Computed values

GeSiO4 (P21212), +2.4% biaxial strain in the (100) plane, other dimensions held by GGA-PBEsol (remark: without LO-TO splitting) → maximum zone-center phonon frequency (no LO-TO splitting) 784 cm-1
scandium indium nitride Sc2InN3 (No. 164), +1% biaxial strain in the (10-10) plane by GGA-PBEsol (remark: without LO-TO splitting) → maximum zone-center phonon frequency (no LO-TO splitting) 619 cm-1
ScAlN2 (P4/mmm), +0.8% biaxial strain in the (110) plane by r²SCAN (remark: without LO-TO splitting) → maximum zone-center phonon frequency (no LO-TO splitting) 637 cm-1
SnSiC2 (P-4m2) by GGA-PBEsol (remark: without LO-TO splitting) → maximum zone-center phonon frequency (no LO-TO splitting) 706 cm-1
hafnium oxide (No. 205) by PET-OMat-S (machine-learned potential) (remark: without LO-TO splitting) → maximum zone-center phonon frequency (no LO-TO splitting) 678 cm-1; vs expt.: HfO2 (monoclinic, P21/c): highest zone-centre phonon = 774 cm⁻¹ (highest Raman-active mode, Raman spectroscopy)
KZnBi (P4/nmm) by GGA-PBEsol (remark: without LO-TO splitting) → maximum zone-center phonon frequency (no LO-TO splitting) 153 cm-1
Cu6SnGa intermetallic (No. 25) by PET-MAD-S 1.6 (machine-learned potential) (remark: without LO-TO splitting) → maximum zone-center phonon frequency (no LO-TO splitting) 227 cm-1
molybdenum chromium nitride Mo3CrN4 (No. 164) by GGA-PBEsol (remark: without LO-TO splitting) → maximum zone-center phonon frequency (no LO-TO splitting) 643 cm-1
CuAu-type NaBi, at 0.5 GPa by r²SCAN (remark: without LO-TO splitting) → maximum zone-center phonon frequency (no LO-TO splitting) 170 cm-1
InAlNSb (No. 115) by MACE-MPA-0 (machine-learned potential) (remark: without LO-TO splitting) → maximum zone-center phonon frequency (no LO-TO splitting) 495 cm-1
lead sulfide, two-dimensional structure, on the lattice of PbSe by LDA (remark: without LO-TO splitting) → maximum zone-center phonon frequency (no LO-TO splitting) 293 cm-1
lithium niobate (No. 99), +1.12% shear strain between [001] and [110] by MACE-MPA-0 (machine-learned potential) (remark: without LO-TO splitting) → maximum zone-center phonon frequency (no LO-TO splitting) 738 cm-1; vs expt.: unstrained LiNbO3 (R-3): highest zone-centre phonon = 738 cm⁻¹ (powder, Raman scattering)